Computed values

When SrI2 [#62] is calculated with r2SCAN, the bulk modulus is 16 GPa. We ran r2SCAN on Li3Ba2TaN4 [C2/c] and found that its volume is 15 Å³ per atom. We ran r2SCAN on CeCoAl [Pnma] and found that its formation energy is -0.4 eV per atom. We ran r²SCAN+rVV10 on Li2SnSiS4 [Cm] and found that its theoretical band gap is 2.4 eV. When LiFe2P2 [#139] is calculated with r2SCAN, the formation energy is -0.5 eV per atom. When Y2Co3In [#194] is calculated with r2SCAN, the largest atomic moment is 1.81 μB, the magnetisation is 0.42 T, the size of the spin polarisation at Fermi level is 53 % and the lead of parallel spins over the best other order is 10 meV per magnetic atom. We ran r2SCAN on Cs2Li2FeO4 [#12] and found that its net magnetic moment is 0.0 μB per atom. In experiments on HgO (Pnma), the band gap is 2.21 eV (300 K). We ran HSE06 on HgO [#221] and found that its theoretical band gap is 0.0 eV. We ran PBE on B2 RhZn and found that its shear modulus is 73.9 GPa and its Young's modulus is 194 GPa. We ran r²SCANh on Ba2(SeO3)(SeO4) [#14] and found that its volume is 17 Å³ per atom. When LaFe3 [#194] is calculated with PBE, the density is 6.97 g/cm³, the energy above competing phases is 121 meV/atom, the cohesive energy is 4.62 eV/atom and the states at Fermi level is 1.23 per eV per atom. When HgNiO2 [#194] is calculated with r²SCAN+rVV10, the density is 9.66 g/cm³ and the cohesive energy is 3.67 eV/atom. When I2O5 [C2/c] is calculated with r²SCAN+D4, the volume is 17 Å³ per atom. We ran HSE06 on Sr2ZrGeO6 [#225] and found that its theoretical band gap is 5.9 eV. We ran vdW-DF-cx on Ag3PSe4 [#82] and found that its formation energy is 0.0 eV per atom. When BaLaMgRuO6 [F-43m] is calculated with r2SCAN, the formation energy is -2.6 eV per atom. We ran HSEsol on CuBeAs [#216] and found that its theoretical band gap is 1.1 eV. When Ti4VN5 [#139] is calculated with r2SCAN, the density is 5.52 g/cm³, the energy above competing phases is 15 meV/atom, the cohesive energy is 6.55 eV/atom and the states at Fermi level is 0.42 per eV per atom. We ran HSE06 on Ca(N3)2 [#70] and found that its theoretical band gap is 4.8 eV. We ran r2SCAN on MnMo2N3 [P63/mcm] and found that its largest atomic moment is 3.85 μB, its magnetisation is 0.63 T and its size of the spin polarisation at Fermi level is 19 %. When KMnO2 [Cmcm] is calculated with r²SCAN+rVV10, the density is 3.20 g/cm³, the energy above competing phases is 54 meV/atom and the cohesive energy is 4.50 eV/atom. When Sr2HfZrO6 [#12] is calculated with r2SCAN, the energy given off in reacting with ice is 0.09 eV per molecule. When Ti2Zn4O [#164] is calculated with r2SCAN, the theoretical band gap is 0.0 eV. When ordered In0.5Ga0.5Se [#160] is calculated with r²SCAN+rVV10, the density is 5.30 g/cm³, the energy above competing phases is 28 meV/atom and the cohesive energy is 3.41 eV/atom. We ran HSE06 on MgSiF6 [#225] and found that its theoretical least direct gap is 10.04 eV. When MgCoO2 [C2/c] is calculated with r²SCAN+U, the volume is 9 Å³ per atom. Measurements on Co2TiO4 (alloy, Fd-3m) find an ordered moment of 2.11 μB (for Co, 1.6 K, neutron powder diffraction). When Co2TiO4 [#65] is calculated with r²SCAN+U+rVV10, the largest atomic moment is 2.59 μB, the magnetisation is 0.00 T and the lead of parallel spins over the best other order is -81 meV per magnetic atom. We ran r²SCAN+U+rVV10 on CsWCl4 [#123] and found that its volume is 32 Å³ per atom. When cinnabar (HgS) is calculated with r²SCAN+rVV10, the net magnetic moment is 0.0 μB per atom. We ran r2SCAN on BiThOF5 [#11] and found that its density is 6.99 g/cm³, its energy above competing phases is 48 meV/atom and its cohesive energy is 5.39 eV/atom. We ran HSE06 on Sr2Lu4Hg3O11 [R-3m] and found that its theoretical band gap is 3.3 eV. In experiments on IrSi (Pnma), the volume is 13.99 Å³/atom (diffraction). When IrSi [#198] is calculated with r2SCAN, the volume is 13 Å³ per atom.